DFT results

PBEsol run on Mg₂AsI in R3m, no. 160, biaxial ε_∥ = +3%, (0001) plane finished: volume = 32 Å³ per atom
PBE run on beta-Si₃N₄ in P6₃/m, no. 176, -1.6% [0001] uniaxial strain finished: volume = 11 Å³ per atom [experiment: unstrained Si3N4 (P63/m): volume 10.39 Å³/atom (150 K, diffraction)]
r2SCAN run on W3Nb4 in R-3m finished: volume = 18 Å³ per atom
PET-OMat-S (machine-learned potential) run on SiGe in Cm finished: volume = 22 Å³ per atom
MS2 run on Sr₂CrN₃ in P1̄, no. 2, under an applied pressure of 6 GPa finished: volume = 15 Å³ per atom [experiment: Sr2CrN3 (P-1) at ambient pressure: volume 15.60 Å³/atom (173 K, diffraction)]
PBE run on Ag₅PS₄Cl₂ in Amm2, no. 38, biaxial ε_∥ = +1.6%, (010) plane finished: volume = 23 Å³ per atom [experiment: unstrained Ag5PS4Cl2 (Amm2): volume 21.53 Å³/atom (diffraction)]
WC run on MgIn₃ in Pm3̄m, no. 221 finished: volume = 24 Å³ per atom
PBEsol run on GeHfO₄ in P6̄m2, no. 187 finished: volume = 25 Å³ per atom [experiment: GeHfO4 (I41/a): volume 10.34 Å³/atom (diffraction)]
r2SCAN+rVV10 run on AlCu in P4/mmm finished: volume = 13 Å³ per atom [experiment: AlCu (C2/m): volume 14.03 Å³/atom (diffraction)]
PBEsol run on ordered W₀.₅Mo₀.₅O₃ in Imma, no. 74, biaxial ε_∥ = -1.5%, (001) plane finished: volume = 14 Å³ per atom
PET-OMat-S (machine-learned potential) run on Cr3Si-type V₃Pt, +2% [001] uniaxial strain finished: volume = 14 Å³ per atom [experiment: unstrained V3Pt (Pm-3n): volume 13.89 Å³/atom (diffraction)]
PBEsol run on YScInN₃ in P3m1, no. 156, biaxial ε_∥ = -2.4%, (112̄0) plane finished: volume = 12 Å³ per atom
PBE run on ordered Zr₀.₅Ti₀.₅Si in Pmn2₁, no. 31, biaxial ε_∥ = -2%, (010) plane finished: volume = 16 Å³ per atom
PBEsol run on wurtzite-derived MgGeN₂, -1.5% [001] uniaxial strain finished: volume = 12 Å³ per atom
PBE run on SbNbO₄ in Cmmm, no. 65, under an applied pressure of 12 GPa finished: volume = 13 Å³ per atom [experiment: SbNbO4 (Pna21) at ambient pressure: volume 13.47 Å³/atom (diffraction)]
LDA run on MgO in P4/mmm, no. 123 finished: volume = 15 Å³ per atom [experiment: MgO (Fm-3m): volume 9.33 Å³/atom (298 K, diffraction)]